Within HSE06 hybrid DFT, Au1 Cl1 I2 (space group No. 11) is found to have a computed bandgap energy of 1.54 eV. Within r2SCAN meta-GGA, KCu2As4 (space group Fddd) is found to have a magnetization M of 0.00 μB/atom. Ni4 P2 Zr1 (space group No. 136) was studied in r2SCAN meta-GGA, where its ρ_calc equals 7.64 g/cm3, its decomposition energy ΔE_d (compound minus competing phases) equals -21 meV/atom, its energy of cohesion equals 5.29 eV per atom and its density of states at the Fermi level equals 0.82 per eV per atom. Within r2SCAN meta-GGA, Al8 Co4 Zr1 (space group No. 139) is found to have a cell volume per atom of 13.5 A^3/atom. Within r2SCAN meta-GGA, lead zinc tungstate (space group No. 146) is found to have a heat of formation of -1.79 eV per atom. Bi2Sc2Hf3S12 (space group C2/m) was studied in r2SCAN+rVV10, where its magnetization M equals 0.00 μB/atom. Within r2SCAN+U, tungsten oxydichloride (space group No. 136) is found to have a computed minimum vertical gap between the valence and conduction bands of 1.61 eV. Within r2SCAN meta-GGA, beryllium metaphosphate (space group No. 122) is found to have a magnetization M of 0.00 μB/atom. Within DFT (PBE), potassium tetrafluoroferrate(III) (space group No. 36) is found to have a cell volume per atom of 15.8 A^3/atom. When KFeF4 (Pmn21) is measured, the volume is 15.11 Å³/atom (diffraction). As1 Te1 U1 (space group No. 139) was studied in r2SCAN meta-GGA, where its ρ_calc equals 9.36 g/cm3, its decomposition energy ΔE_d (compound minus competing phases) equals -48 meV/atom, its energy of cohesion equals 4.55 eV per atom and its density of states at the Fermi level equals 0.69 per eV per atom. Measurements on it find a density of 9.836 g/cm³ (UGeTe type, X-ray diffraction). Ge3 Sc1 Zr1 (space group No. 59) was studied in r2SCAN meta-GGA, where its cell volume per atom equals 18.6 A^3/atom. B4 Ir1 Nb4 (space group No. 12) (no spin) was studied in DFT (PBE), where its ρ_calc equals 9.44 g/cm3, its energy of cohesion equals 7.44 eV per atom and its density of states at the Fermi level equals 0.35 per eV per atom. Ag2Te (space group R3) was studied in DFT (PBE), where its heat of formation equals 0.06 eV per atom. Experiment gives Ag2Te (P21/c) a formation enthalpy of -37.2 kJ/mol (298 K). Within DFT (PBE), K5Co2S6 (space group C2/m) is found to have a cell volume per atom of 29.6 A^3/atom. Au1 Cl4 Cs2 (space group No. 65) was studied in HSE06 hybrid DFT, where its computed bandgap energy equals 0.95 eV. Within r2SCAN+U, double perovskite Sr2CoUO6 is found to have a ρ_calc of 6.82 g/cm3 and a decomposition energy ΔE_d (compound minus competing phases) of 12 meV/atom.